With GFN1-xTB (tight binding), we obtain for orthorhombic ZrSi4C5 (No. 44) a volume per atom of 12.2 Å³/atom.

With GGA-PBE, we obtain for TaNb3Bi4 (Pmm2) (+2% uniaxial strain along [001]) (remark: doubtful) an electronic density of states near the Fermi level (within about 0.2 eV) of 0.320 states/eV per atom.

Calculations on monoclinic Mo3WS6Se2 (No. 6) (under uniaxial strain of -1% in the [010] direction) with r2SCAN+D3(BJ) yield a volume per atom of 18.4 Å³/atom.

With PET-OMAD-S (machine-learned potential), we obtain for GeSSe (Pc) a volume per atom of 25.1 Å³/atom.

Calculations on orthorhombic Ti3HfO8 (No. 21) (biaxially strained by -3% in the (001) plane, cell otherwise fixed) with PET-OMat-S (machine-learned potential) yield an energy relative to the unstrained structure of 28.00 meV per atom and a ⟨σ∥⟩ (tension positive) of -12.77 GPa.

With GGA-PBEsol, we obtain for orthorhombic MoTi (No. 65) (under +2.4% shear between [100] and [010]) a lowest optical phonon frequency at Γ (imaginary shown as negative) of 175.0 cm^-1.

Calculations on a sheet of SnO with GGA-PBE yield a lattice parameter a of 3.846 Å, a mean nearest-neighbour distance of 2.255 Å, a vertical distance between the top and bottom atoms of 2.356 Å, a shortest O nearest-neighbour distance of 2.255 Å and a longest O–neighbour distance in the first coordination sphere of 2.255 Å.

Calculations on hexagonal LaB2 (No. 191) (biaxial ε∥ = +3%, (11-20) plane) with PET-MAD-S 1.6 (machine-learned potential) yield a lowest optical phonon frequency at Γ (imaginary shown as negative) of 213.8 cm^-1.

With Stillinger-Weber (force field), we obtain for GaN a volume per atom of 11.5 Å³/atom. In the lab, it shows a volume of 11.52 Å³/atom (diffraction).

Calculations on SrAl2 (Fd-3m) (on the lattice of CaAl2) with PW91 yield an electronic density of states near the Fermi level (within about 0.2 eV) of 0.459 states/eV per atom.

Calculations on Sr2Zr2TeSe5 (Amm2) with MACE-MPA-0 (machine-learned potential) yield a formation energy of -1.42 eV per atom.

With r²SCAN, we obtain for RuCo (Pm-3m) (remark: doubtful: it includes the strain energy of another functional's geometry) a formation energy of 0.27 eV per atom.

With DFT-LDA, we obtain for ScGe2SbTe5 (P3m1) (+2.4% biaxial strain in the (0001) plane, other dimensions held) a harmonic mean of the directional hole effective masses of 0.142 m_0, an energy relative to the unstrained structure of 10.49 meV per atom and a ⟨σ∥⟩ (tension positive) of 2.538 GPa.

With GGA-PBE, we obtain for MgCd2Zn3O6 (C222) (+1% biaxial strain in the (010) plane) a volume per atom of 13.8 Å³/atom.

With GGA-PBE, we obtain for monoclinic Na2K2H4SeS3 (No. 8) (under +6.75% shear between [100] and [010]) an average electron effective mass of 0.36 m_0.

With GGA-PBEsol, we obtain for orthorhombic Sn2SiGeO8 (No. 47) (biaxial ε∥ = -0.5%, (001) plane) a longest Sn–neighbour distance in the first coordination sphere of 2.046 Å and a strain component in the direction normal to (001) of 0.185 %.